DFT results

compound & space group & functional & V/N [Å³/atom] & measured \\
\hline
IrIn31Sb32 & C2 & r2SCAN+rVV10 & 34 & - \\
hexagonal tungsten trioxide (WO$_{3}$) & #175 & r2SCAN+U & 14 & WO3 (P21/c): volume 13.24 Å³/atom (diffraction) \\
orthorhombic Ba$_{5}$P$_{9}$ & #43 & r2SCAN+rVV10 & 27 & volume 27.18 Å³/atom (diffraction) \\
Zr8Pb5C6 & P-6m2 & r²SCAN & 18 & - \\